First-principles data

LiInTe$_{2}$ (#156), neutral Te vacancy defect (next to 1 In and 3 Li), pure-element reservoirs, 36-atom supercell by optB88-vdW (remark: doubtful: it includes the strain energy of another functional's geometry) -> formation energy E$_{f}$ 0.69 eV
CaCu2Si2 (I4/mmm), Ge substituting for Si, 25% Ge by DFT (PBE) -> a 4.090 Å, c-axis lattice parameter 10.02 Å, mean distance between the dopant and its 5 nearest neighbours 2.481 Å
Y$_{6}$GaB$_{2}$Pb (#123) by PET-OMAD-S (machine-learned potential) -> atomic volume 24.3 Å^3/atom
Bi2Sb2S3Se3 (Cm) by r2SCAN meta-GGA -> hole eff. mass (directional harmonic avg.) 0.584 mₑ
SnSi11 (Cm), As substituting for Si (site 3 of 11), 1 in 33 by DFT (PBE) -> a 17.08 Å, cell length b 3.941 Å, c-axis lattice parameter 7.893 Å, mean distance between the dopant and its 4 nearest neighbours 2.533 Å, volumetric strain based on volume per atom 0.001 %
Si$_{3}$Ge$_{2}$Sn (#156), substitutional As impurity at the Ge site (site 4 of 4), 1 out of 12 by vdW-DF-C09 (remark: doubtful: it includes the strain energy of another functional's geometry) -> substitution energy E$_{sub}$ 0.57 eV
alpha-KHF$_{2}$ (#140) by DFT (PBEsol) -> mass density 2.434 g/cm^3, mean nearest-neighbour distance 1.545 Å, a 5.622 Å, c-axis lattice parameter 6.743 Å, average distance from K to its 8 nearest neighbors 2.738 Å [experiment: density 2.37 g/cm³, a = 5.67, c = 6.81 Å (tetragonal)]
CuP$_{2}$ (#14) by DFT (PBE) -> a 5.812 Å, cell length b 4.832 Å, c-axis lattice parameter 7.551 Å, mass density 4.258 g/cm^3, mean nearest-neighbour distance 2.230 Å, β (conventional cell) 112.6 ° [experiment: a = 5.8, b = 4.806, c = 7.526 Å (X-ray diffraction, on the paper's own axes), density 4.2 g/cm³]
AlAs, (110) face, 22.3 Å thick by RPBE -> CBM depth below vacuum 4.07 eV [experiment: AlAs (F-43m): electron affinity 3.5 eV (300 K)]
Ga$_{3}$AlP$_{2}$Sb$_{2}$ (#8), neutral Al vacancy defect, supercell of 32 atoms by r2SCAN meta-GGA -> calculated energy separation between the highest filled and lowest empty states 0.000 eV
Fe$_{3}$Co$_{4}$Ni (#38) by PET-OMat-S (machine-learned potential) -> atomic volume 10.7 Å^3/atom
Ta$_{2}$O$_{5}$ (#59) by DFT (PBEsol) -> atomic volume 13.8 Å^3/atom [experiment: Ta2O5 (Pmmm): volume 12.73 Å³/atom (diffraction)]
HfTiSi4 (P2/c) by PET-OMat-S (machine-learned potential) -> G$_{Hill}$ 94.33 GPa, Young's modulus (Voigt–Reuss–Hill average) 228.9 GPa
HfWN2 (P-6m2) by r2SCAN meta-GGA -> DOS near E$_{F}$ (about ±0.4 eV) 0.145 states/eV per atom
FeCoNi (#44) by EAM (force field) (remark: without LO-TO splitting) -> maximum zone-center phonon frequency (no LO-TO splitting) 265 cm⁻¹
Na$_{2}$PtO$_{2}$ (#71), (010) face, 7.0 Å thick by rVV10 -> workfunction 3.34 eV